Simulation summary

[r²SCAN+rVV10 with independent particles and G0W0's gap, where absorption reaches 1 per μm] kesterite Cu2ZnGeS4 (I-4), gap: G0W0, wavelength: 248, thickness: 500: threshold energy hν for an absorption coefficient of 1 per micron = 1.57 eV
[r2SCAN] cubic Sc₃MgC (No. 221): largest atomic magnetic moment = 0.15 μB, μ_0M_s = 0.12 T, absolute value of the spin polarization at E_F = 28 %, energy change from FM to the most stable non-FM ordering = 12 meV per magnetic atom
[HSE06] layered perovskite strontium orthotitanate: 300 K lattice thermal conductivity (LTC) along a from the Peierls–Boltzmann equation using HSE06 = 6.25 W m⁻¹ K⁻¹, bb component of the lattice thermal conductivity tensor at 300 K (BTE with HSE06 force constants) = 6.25 W m⁻¹ K⁻¹, κ_L,c (300 K, BTE, HSE06) = 4.67 W m⁻¹ K⁻¹, HSE06 BTE mean free path Λ_50 at 50% thermal conductivity accumulation at 300 K = 8.0 nm, mean phonon thermal conductivity κ_ph at 300 K for isotopically pure material (Boltzmann transport, HSE06) = 5.74 W m⁻¹ K⁻¹, four-phonon scattering fraction for heat-carrying phonons at 300 K (BTE, HSE06) = 11.6 %; vs experimental value: Sr2TiO4 (I4/mmm): thermal conductivity 2.9 W/(m K) (film, 200 nm, along c, 295 K, time-domain thermoreflectance)
[HSE06, of the electrons alone, at long wavelengths] monoclinic Tb₂SnSe₄ (No. 10): optical anisotropy Δn = 0.133, refractive index (RI) = 2.786
[r2SCAN] tetragonal Pd₂CuCd (No. 123), wavelength: 248, thickness: 10: CIELAB b* = 4, chroma C* = 4, solar-weighted absorptance of a planar surface = 35 %, visible light transmittance of a film 10 nm thick = 29 %, hyperbolic bandwidth = 0.00 eV, reflectance difference between polarizations at 248 nm = 1 points
[r2SCAN] orthorhombic Ag₂MgGeO₄ (No. 31): magnetic moment per atom = 0.00 μB per atom
[r²SCAN+U+rVV10] trigonal TlMn₂Cl₆ (No. 162): calculated density = 3.79 g/cm^3, formation energy ΔE_cp relative to the most competing phases = 39 meV atom⁻¹
[r²SCAN+rVV10] rhombohedral Sc₃AsTe₂ (No. 166): formation enthalpy = -1.49 eV/atom